Calculated properties

- ordered In0.5Ga0.5As in P3m1, trigonal: PET-OMat-S+D3(BJ) (machine-learned potential) lowest optical phonon at the zone centre (negative if imaginary) 40.08 cm⁻¹
- BClN2Sr2 in R-3m, rhombohedral: GLLB-SC mean electron effective mass 0.47 m_e
- double perovskite Ba2MoNiO6 in Fm-3m, cubic: PBEsol lattice constant a 7.985 Å, density 6.852 g/cm³, mean distance to the nearest neighbour 2.120 Å; vs experiment: a = 8.049 Å (diffraction)
- ordered Sr0.5Ca0.5TiO3 in I4mm, tetragonal: PBEsol (remark: doubtful) hole mass (harmonic mean over directions) 1.234 m_e
- niobium iridium silicide Nb3IrSi4 in Pm, monoclinic: PBE density of states within about 0.2 eV of the Fermi level 0.540 states/eV per atom
- cesium silver manganese fluoride CsAgMnF6 in Imma, orthorhombic: PBE+U lattice constant a 7.678 Å, lattice constant b 7.925 Å, lattice constant c 10.51 Å
- ReSTe in P63mc, hexagonal: PBE+D3(BJ) density of states within about 0.2 eV of the Fermi level 0.776 states/eV per atom
- ordered In0.5Ga0.5AlO3 in R3, rhombohedral: r2SCAN mean electron effective mass 0.32 m_e
- hexagonal close-packed Al: LDA elastic constant C13 58.17 GPa, elastic constant C33 120.9 GPa, elastic constant C44 13.11 GPa
- titanium molybdenum carbide TiMo3C4 in P3m1, trigonal: PBE density of states within about 0.2 eV of the Fermi level 0.482 states/eV per atom
- MgPb2S2Se in P-3m1, trigonal, (0001) biaxial strain, ε = +3%: PBE energy relative to the unstrained cell 11.53 meV/atom, mean in-plane stress, positive in tension 2.430 GPa
- lanthanum gallium germanide LaGaGe in P-6m2, hexagonal: LAK (remark: doubtful: it includes the strain energy of another functional's geometry) formation energy -0.76 eV/atom
- tetragonal KNbO3, (001) biaxial strain, ε = -0.8%: PBE (remark: doubtful) strain normal to the (001) plane 1.973 %
- ordered Ta0.25Nb0.75Se2 in P2/m, monoclinic, -0.75% uniaxial deformation along [100]: GFN1-xTB (tight binding) volume 18.5 Å³/atom
- AlAsGa2N2 in P3m1, trigonal: MACE-MPA-0 (machine-learned potential) lowest optical phonon at the zone centre (negative if imaginary) 43.10 cm⁻¹
- cinnabar CdTe, lattice fixed to that of HgTe: PBEsol (remark: without LO-TO splitting) highest zone-center phonon frequency 177 cm-1; vs experiment: unstrained CdTe (F-43m): highest zone-centre phonon = 141 cm⁻¹ (Raman scattering)
- Pt2NiCuAl5 intermetallic in P3m1, trigonal, +1.5% uniaxial deformation along [0001]: PBEsol volume 16.2 Å³/atom
- indium gallium nitride In2GaN3 in Cm, monoclinic: TPSS volume 14.4 Å³/atom
- CrB-type ScSi: r2SCAN density 3.345 g/cm³, mean distance to the nearest neighbour 2.600 Å, lattice constant a 3.997 Å, lattice constant b 9.908 Å, lattice constant c 3.662 Å, mean distance from the Sc site to its 15 nearest neighbours 3.178 Å; vs experiment: density = 3.363 g/cm³ (X-ray), a = 3.988, b = 9.882, c = 3.659 Å (powder, experimental cell quoted from ICSD 42946, on the paper's own axes)
- Hf2S5TeZr in P3m1, trigonal, (0001) biaxial strain, ε = +2.4%: PBE+D3(BJ) strain normal to the (0001) plane -1.138 %
- Al3AsPSb in P3m1, trigonal: PET-OMAD-S (machine-learned potential) (remark: without LO-TO splitting) highest zone-center phonon frequency 415 cm-1
- ordered Hg0.25Zn0.75S in P3m1, trigonal, (0001) biaxial strain, ε = +0.75%: PW91 hole mass (harmonic mean over directions) 0.395 m_e
- HfO9Pb3TiZr in P3m1, trigonal, (0001) biaxial strain, ε = -1%: revPBE theoretical smallest direct gap 2.878 eV
- zinc tin oxide ZnSnO2 in I4mm, tetragonal: LDA mean electron effective mass 0.24 m_e